crystal; symmetry; system; method; remark; result; lab value
cubic double perovskite Sr2MnMoO6; Fm-3m; -; PBEsol; -; "density of states within about 0.2 eV of the Fermi level 0.259 states/eV per atom; spin polarisation near the Fermi level -57.33 %"; -
monoclinic Ge2Bi2Te5; Cm; -2% strain applied along the [010] axis; SevenNet-l3i5 (machine-learned potential); -; volume 33.2 Å³ per atom; -
Ga6Se5S; -; 2D slab; HSE06@PBE; -; computed band gap 2.64 eV; -
Ag; Fm-3m; -; PBEsol; -; volume 16.6 Å³ per atom; volume = 16.87 Å³/atom (diffraction)
hexagonal GdCo3B2; P6/mmm; -; AM05; -; net moment 1.16 μB per atom; saturation moment per atom = 1.15 μB (magnetization)
monoclinic Ru2PtNiSi4; Pm; -; r2SCAN; doubtful: it includes the strain energy of another functional's geometry; energy of formation -0.63 eV per atom; -
orthorhombic Fe6CoNi; Amm2; biaxially strained by +1% in the (001) plane; PBEsol; -; "density of states within about 0.2 eV of the Fermi level 0.988 states/eV per atom; spin polarisation near the Fermi level -39.13 %; largest spin moment on one atom 2.524 μB; mean in-plane stress, positive in tension 3.448 GPa"; -
trigonal Al3PAsSb; P3m1; biaxially strained by -3% in the (0001) plane; LAK; -; volume 23.7 Å³ per atom; -
rhombohedral W2Mo3; R-3m; -; PBE; -; density of states within about 0.2 eV of the Fermi level 0.778 states/eV per atom; -
rhombohedral Sn3SiO8; R-3; -; PBEsol; -; static permittivity 26.8; -
monoclinic Ag2H2PCl; Pm; -; PBEsol+D3(BJ); doubtful: it includes the strain energy of another functional's geometry; energy of formation 0.17 eV per atom; -
lithium niobate-type TiFeO3; -; -; PBEsol; -; "density 4.984 g/cm³; mean distance to the nearest neighbour 1.921 Å; lattice constant a 5.038 Å; lattice constant c 13.80 Å; mean distance from the Ti site to its 6 nearest neighbours 1.994 Å"; density = 4.9 g/cm³ (wangdaodeite (LiNbO3 type)), a = 5.124, c = 13.747 Å (LiNbO3-type, hexagonal setting, synchrotron powder XRD)
orthorhombic dibismuth tritelluride (Bi2Te3); Pnma; -; HSE03; -; computed band gap 0.87 eV; Bi2Te3 (R-3m): band gap = 0.14 eV (298 K, indirect)
rhombohedral arsenous iodide (AsI3); R-3; under uniaxial strain of +1.6% in the [1-100] direction, other dimensions fixed; r²SCAN+D3(BJ); -; mean electron mass 0.76 electron masses; -
orthorhombic SnGeO4; Cmmm; biaxially strained by +1% in the (001) plane; PBEsol; -; "longest distance from Sn to its first shell of neighbours 2.104 Å; strain normal to the (001) plane -0.671 %"; -
1T-hafnium(IV) selenide; -; sheared by +2.4% between the [11-20] and [0001] axes; r²SCAN+rVV10; -; computed band gap 0.52 eV; unstrained HfSe2 (1T octahedral layered, P-3m1): band gap = 1.13 eV
WC-type zirconium monotelluride; -; +1.5% (0001) biaxial strain, out-of-plane dimension fixed; MACE-MPA-0 (machine-learned potential); -; "energy relative to the unstrained cell 6.694 meV/atom; mean in-plane stress, positive in tension 2.888 GPa"; -
Cu3Au-type Pt3Zn; -; -; r2SCAN; -; density of states within about 0.2 eV of the Fermi level 0.880 states/eV per atom; -
orthorhombic SiSSe; I212121; -; PBE; -; volume 25.3 Å³ per atom; -
hexagonal SbVP2Br2; P-6m2; -; PBE+D3(BJ); -; volume 23.0 Å³ per atom; -
InAlO3; I4/mcm; -; PBE; -; energy of formation -2.07 eV per atom; -
monoclinic SnGe13; Cm; -; SevenNet-l3i5 (machine-learned potential); -; volume 24.5 Å³ per atom; -
fergusonite yttrium orthoniobate; -; -2.4% strain applied along the [100] axis; PBEsol; -; "longest distance from O to its first shell of neighbours 1.945 Å; mean transverse strain 0.811 %"; -
InAuO; P4/mmm; -; MACE-MPA-0 (machine-learned potential); -; volume 17.9 Å³ per atom; -
tetragonal In2AlAs3; I-4m2; -; PBE+D3(BJ); -; energy of formation -0.25 eV per atom; -
tetragonal Li2SrGa2; I4/mmm; +3% (001) biaxial strain, out-of-plane dimension fixed; PBEsol; without LO-TO splitting; top optical phonon 324 cm⁻¹; -
monoclinic SnGe3O8; P2; -1% strain applied along the [001] axis; PBEsol; -; "longest distance from O to its first shell of neighbours 2.104 Å; mean transverse strain 0.315 %"; -
rhombohedral In2Al2PAs3; R3m; biaxially strained by -1.6% in the (11-20) plane; PBEsol; -; "density of states within about 0.2 eV of the Fermi level 0.433 states/eV per atom; energy relative to the unstrained cell 3.605 meV/atom; mean in-plane stress, positive in tension -1.808 GPa"; -
cubic W4GaSe8; F-43m; -; PBE; -; energy of formation -0.43 eV per atom; -
3R graphite (carbon); -; initial structure: R-3m, variant 1; rVV10; -; "lattice constant a 2.470 Å; density 2.237 g/cm³; mean distance to the nearest neighbour 1.426 Å; shortest distance from C to another atom 1.426 Å"; "a = 2.461, c = 10.064 Å (β graphite); C (pyrolytic carbon): density = 2.21 g/cm³"
trigonal GaBPSb; P3m1; -; PET-MAD-S 1.6 (machine-learned potential); -; bulk modulus 89 GPa; -
PbNi3SnS2; R-3m; -; PBE; -; "lattice constant a 5.526 Å; lattice constant c 13.93 Å; density 7.656 g/cm³; mean distance to the nearest neighbour 2.365 Å; shortest distance from Sn to its first shell of neighbours 2.763 Å; longest distance from Sn to its first shell of neighbours 2.763 Å"; -